Calculated properties

* tetragonal ordered W0.5Mo0.5O3 [P4/mmm, tetragonal], pressure: 2.5 GPa: vdW-DF2 atomic volume 14 Å^3/atom
* tetragonal cadmium aluminum gallium telluride CdAlGaTe4 [I-4, tetragonal]: SevenNet-l3i5 (machine-learned potential) atomic volume 34 Å^3/atom
* rhombohedral Sr2Fe3Au6 intermetallic [R-3c, rhombohedral]: PBE maximum atom-resolved spin moment 2.680 Bohr magnetons
* NiCr2O4 [Fd-3m], -0.75% uniaxial strain along [001]: MACE-MPA-0 (machine-learned potential) ΔE vs. the undeformed cell 0.325 meV per atom, uniaxial normal stress (compression negative) -1.290 GPa
* rhombohedral copper manganese sulfide CuMnS2 [R-3m, rhombohedral]: LAK (remark: not the ground state; doubtful: it includes the strain energy of another functional's geometry) enthalpy of formation -0.7 eV per atom
* tetragonal TaCoCuAl intermetallic [P4mm, tetragonal]: PET-OMat-S (machine-learned potential) compression modulus 166 GPa
* monoclinic ordered Mg0.25Hg0.75Se [Pm, monoclinic]: PBE+D3(BJ) (remark: doubtful: it includes the strain energy of another functional's geometry) enthalpy of formation -0.4 eV per atom
* trigonal Ta2Nb3CN4 [P3m1, trigonal]: MACE-MPA-0 (machine-learned potential) elastic stiffness constant C44 94.90 GPa, ν (Hill average) 0.326, isotropic aggregate VP 7.216 km/s, vt (polycrystal) 3.670 km/s, Debye temperature (elastic) 549.5 K
* rhombohedral Mg2ZrSiO6 [R3, rhombohedral]: rigid-ion Morse (force field) lowest optical-branch frequency at the BZ center (negative for an imaginary mode) 196.7 cm^-1
* tetragonal thorium germanide ThGe2 [I41/amd, tetragonal], -2.25% biaxial strain in (001), no Poisson relaxation: r2SCAN density of states within about 0.2 eV of the Fermi energy 0.430 states/eV per atom, ΔE vs. the undeformed cell 15.82 meV per atom, average in-plane normal stress (+ tensile, − compressive) -5.408 GPa
* tetragonal ordered Ca0.5Sr0.5HfO3 [P4/mmm, tetragonal], pressure: 10 GPa: mBJ calculated Eg^dir 5.606 eV
* cubic vanadium nickel zinc oxide VNi4ZnO8 [F-43m, cubic]: r2SCAN calculated gap between occupied and unoccupied bands at the sampled k-points (may overestimate the band gap, reported as 0 below 0.1 eV) 0.00 eV
* triclinic scandium niobium vanadium boride ScNb2VB4 [P1, triclinic], P1 ordering, 50% unlike pairs: r2SCAN+rVV10 atomic volume 11 Å^3/atom
* rhombohedral lithium molybdenum nitride LiMoN2 [R3m, rhombohedral], biaxially strained by +1% in the (10-10) plane: PBE unit-cell parameter a 2.900 Å, c 16.17 Å, calculated density 5.498 g/cm3, average nearest-neighbor distance 2.094 Å, minimum distance from N to its nearest neighbors 2.071 Å, distance from N to its farthest first-shell neighbor 2.450 Å; vs expt.: unstrained LiMoN2 (R3m): a = 2.867, c = 15.801 Å (powder, neutron diffraction)
* monoclinic ordered Si0.5Ge0.5 [Cm, monoclinic]: AM05 atomic volume 22 Å^3/atom
* monoclinic ordered W0.5Mo0.5SeTe [Pm, monoclinic]: rev-vdW-DF2 minimum distance from Se to its nearest neighbors 2.538 Å, distance from Se to its farthest first-shell neighbor 2.672 Å